DFT results

- amorphous In-Ga-Zn oxide (In:Ga:Zn = 1:3:6), O atom (bonded to 2 Ga and 1 Zn; 3.38 Å from the defect) at an O vacancy holding two H (charge 0; as two H on metals; the missing O was bonded to 1 In, 1 Ga and 2 Zn; nearest metals Ga at 1.8 Å, Zn at 1.8 Å, Zn at 2.5 Å, In at 2.9 Å and Zn at 3.5 Å): HSE06 on r2SCAN geometries (remark: such values missed their lab check; a learned potential made the glass; includes a lasting rearrangement of the glass) ¹⁷O quadrupolar coupling constant C_Q 5.19 MHz
- tetragonal zirconium dioxide (P42/nmc, no. 137), interstitial platinum (Pt_i): DD-RSH-CAM nearest-neighbour distance d_NN of Pt (neighbour: O), charge +5 1.94 Å, nearest-neighbour distance d_NN of Pt (neighbour: O), charge +4 1.97 Å, nearest-neighbour distance d_NN of Pt (neighbour: O), charge +2 1.97 Å, nearest-neighbour distance d_NN of Pt (neighbour: O), charge 0 1.97 Å
- LaRu3Si2 (P6/mmm): r²SCAN lattice constant a 5.939 Å, lattice parameter c 3.275 Å [expt.: a = 5.676, c = 3.558 Å (powder XRD at room temperature)]
- Si(100)-(2×1), with one OH and one H on each dimer, and every OH on the same side of the row, O atom (in C5H8O2; bonded to H and C; accepting an H bond from O, donating an H bond to O) of reacted acetylacetone (enol) (inserted into a surface Si-Si bond), coverage 0.85 per nm²: r2SCAN ΔSCF on r2SCAN+rVV10 geometries (remark: other products may be lower) O 1s binding energy (referenced to the vacuum level of the adsorbate-free surface, calibrated to one measured line) 537.62 eV
- CH3NCH2* → CH2NCH2* + H* on the Si-terminated NiSi2(111) surface: optB88-vdW//rev-vdW-DF2 (remark: not checked against measurements) energy change of the surface reaction, each species adsorbed on its own 0.22 eV
- AP-stacked bilayer PtSe2 along the sliding path from AbC AcB to AbC BaC, under a vertical pressure of 2 GPa, sites lettered from the bottom, anions in capitals: r2SCAN+rVV10 (remark: this method missed its lab check) shear domain wall thickness in the FK model 2.35 nm
- IrCl(CO) adsorbed on Ir(111): RPBE//rev-vdW-DF2 (remark: the same calculation in rev-vdW-DF2 missed its lab check) E_form (ref. Ir(s), CH4(g), H2O(g), HCl(g), H2(g)) 1.60 eV
- reaction W(CF3)F5(g) + e⁻ → W(CF3)F4(g) + F⁻(g): r2SCAN-D4//ωB97X-D3(BJ) (remark: not checked against measurements) 0 K thermochemical threshold energy 1.47 eV
- (101)-oriented α-cristobalite SiO2 with a single-silanol surface concentration of 4.9 × 10¹⁴ cm⁻², Si atom (in C2H9N2Si; bonded to N and 2 C, and to O of the surface) of the adsorbed product of the step O-SiMe2(NMe2)* + N2H4 → O-SiMe2(NHNH2)* + HNMe2 (earlier: SiMe2(NMe2)2 binds at O-H and loses NMe2 as HNMe2), coverage 0.61 per nm²: r2SCAN+rVV10 (remark: the product may have lower forms) silicon–nitrogen bond length 1.73 Å, shortest Si–C bond 1.85 Å, maximum bond distance r_max(Si–C) 1.86 Å, d(Si–O_surf) 1.64 Å, height above the topmost non-hydrogen atom of the adsorbate-free surface 1.6 Å
- SrHg (Pm-3m), r2SCAN structure: HSE06 + Boltzmann transport with a constant relaxation time (remark: the same calculation in r2SCAN missed its lab check on Hall coefficients for a constant mean free path) low-field ordinary Hall constant at 295 K (positive if hole-like) 0.251 ×10⁻¹⁰ m³/C
- gaseous NiS, name: nickel monosulfide: ωB97M-V//ωB97X-D3(BJ) (remark: a ground state's spin is unsure) S 3p character of the excess-electron orbital in the relaxed anion 72 %, Ni 3d character of the excess-electron orbital in the relaxed anion 23 %, portion of the geometry-optimised anion's extra-electron orbital falling outside the shells occupied in the free atoms 5 %, excess-electron orbital RMS radius (optimised anion) 1.7 Å
- loss of one H from SiHOC(CH3)(CHC(CH3)(O))* to form SiOC(CH3)(CHC(CH3)(O))* and H* on copper (111): harmonic transition-state theory on RPBE//rev-vdW-DF2 200 °C forward rate constant, log10(k/s⁻¹) 7.9, 300 °C forward rate constant, log10(k/s⁻¹) 8.8, 400 °C forward rate constant, log10(k/s⁻¹) 9.5, log10 of the reverse rate constant in s⁻¹ at 300 °C, per site at unit coverages 8.3